C4H12Cl3CuN2 (C2/c): calculated and measured properties

### Volume
| source | value | notes |
|---|---|---|
| r2SCAN+rVV10 | 9.87 Å³/atom | calculated |
| expt. | 10.12 Å³/atom | 100 K, diffraction |